Formula & Symmetry & Functional & Calculated band-gap energy [eV] & experiment \\
\hline
LaRuSiN & P4/nmm & r²SCAN & 0.00 & - \\
KCoP3O9 & P-6c2 & HSE & 5.06 & - \\
LiBaPO$_4$ & P6$_3$ & HSE & 6.47 & - \\
K$_2$CuMnS$_4$ & Fddd & HSE & 0.89 & - \\
Na3Sc(PO4)2 & C2/m & HSE & 6.34 & - \\
GeSbSe & C2/m & HSE & 0.54 & - \\
SrP2 & P21/c & GW (G₀W₀@r2SCAN) & 1.73 & band gap 1.3 eV (UV-vis spectroscopy) \\
Sn$_5$Te$_4$S & R3m & HSE & 0.17 & - \\
LaPdAuSn & P-6m2 & HSE & 0.00 & - \\
Ba$_2$Ce$_3$Se$_8$ & C2/m & HSE & 1.82 & - \\
NiAu6Zn2 & C2/m & r²SCAN & 0.00 & - \\
C2H10AlB5N2O10 & Pc & HSE & 7.20 & - \\